Computed values

compound; space group; case; method; calculated energy gap [eV]; lab value
SrCuBiSe3; P2_1/m, no. 11; -; r²SCAN+D3(BJ); 0.97; -
wurtzite GaAs; P63mc; +6.75% shear strain between [0001] and [11-20]; MS-B86bl; 0.35; unstrained GaAs (phase not stated): band gap 1.42 eV (298 K, direct, intrinsic)
HfMoS3Te; P3m1; -; HSE06+D3(BJ); 0.00; -
Sc2AlGa; Amm2, no. 38; -; r²SCAN+D3(BJ)-ATM; 0.00; -
InGaP2; P3m1, no. 156; pressure: 1 GPa; LAK; 1.56; Ga0.5In0.5P (alloy, F-43m) at ambient pressure: band gap 1.9 eV (298 K, direct, disordered, lattice-matched to GaAs, spectroscopic ellipsometry)
CaZn3SeTe3; R3m, no. 160; pressure: 2 GPa; DFT (r2SCAN); 1.96; -
BaAuIn3; I4mm, no. 107; under biaxial strain of -2% in the (110) plane; DFT (r2SCAN); 0.00; -
Sn3O4; P21/c; -; r²SCAN+rVV10; 2.08; Sn3O4 (P21/c): band gap 2.61 eV (nanostructure, diffuse reflectance)
GaInNAs; Pmn21; -2% biaxial strain in the (001) plane; hybrid DFT (HSE06); 0.00; -
MgZnGe2P4; I-4, no. 82; in the unit cell of MgCdGe2P4; hybrid DFT (HSE06); 1.76; -
Ba2CaSe3; P-3m1, no. 164; -; r²SCAN0; 3.70; -
LaCuGa2Al4; P4/mmm, no. 123; in the unit cell of LaAuGa2Al4; hybrid DFT (HSE06); 0.00; -
Y2NiZnSi2; Pmm2, no. 25; pressure: 7.5 GPa; r²SCAN+rVV10; 0.00; -
ScGaSb2S6; Pm, no. 6; -; DD-RSH-CAM; 1.58; -
coesite (silicon(IV) oxide); -; -; DFT (r2SCAN); 6.53; SiO2 (quartz, P3121): band gap 9.0 eV (approximate)
Pt5In; C2/m; -; DFT (PBEsol); 0.00; -